When HfO$_2$ [Pca2$_1$, no. 29] is calculated with r2SCAN+rVV10, the rigidity modulus is 122 GPa and the elastic modulus (E) is 310 GPa. Experiment gives HfO2 (P21/c) a shear modulus of 109.2 GPa (powder, sonic resonance at room temperature). Experiment gives HfO2 (monoclinic, P21/c) a Young's modulus of 246 GPa (ceramic, 298 K).

We ran r2SCAN+rVV10 on HfTaGe [I4/mmm, no. 139] and found that its rigidity modulus is 76 GPa and its elastic modulus (E) is 199 GPa.

When Ba$_3$SiO$_5$ [I4/mcm, no. 140] is calculated with r2SCAN+rVV10, the rigidity modulus is 43 GPa and the elastic modulus (E) is 111 GPa.

We ran r2SCAN+U on BaMo(AsO$_4$)$_2$ [C2/m, no. 12] and found that its rigidity modulus is 33 GPa and its elastic modulus (E) is 84 GPa.

When Mg2HgCdS4 [P-4m2] is calculated with r2SCAN+rVV10, the rigidity modulus is 17 GPa and the elastic modulus (E) is 47 GPa.

When Al$_{31}$NbO$_{48}$ [R3, no. 146] is calculated with r2SCAN meta-GGA, the rigidity modulus is 145 GPa and the elastic modulus (E) is 365 GPa.

When V$_2$Sb [P4/nmm, no. 129] is calculated with r2SCAN meta-GGA, the rigidity modulus is 28 GPa and the elastic modulus (E) is 72 GPa.

When NaLiGa$_2$Si$_4$O$_{12}$ [C2, no. 5] is calculated with r2SCAN+rVV10, the rigidity modulus is 74 GPa and the elastic modulus (E) is 186 GPa.

We ran r2SCAN+rVV10 on BiCuP$_2$Se$_6$ [R$\bar{3}$, no. 148] and found that its rigidity modulus is 15 GPa and its elastic modulus (E) is 38 GPa.

We ran r2SCAN meta-GGA on RaCa$_6$O(PO$_4$)$_4$ [R$\bar{3}$m, no. 166] and found that its rigidity modulus is 51.9 GPa and its elastic modulus (E) is 132 GPa.

We ran r2SCAN meta-GGA on Sc2W3Ge4 [Pnma] and found that its rigidity modulus is 93 GPa and its elastic modulus (E) is 237 GPa.

We ran r2SCAN+U on Sr$_7$Cu$_8$PdO$_{16}$ [C2/m, no. 12] and found that its rigidity modulus is 68 GPa and its elastic modulus (E) is 173 GPa.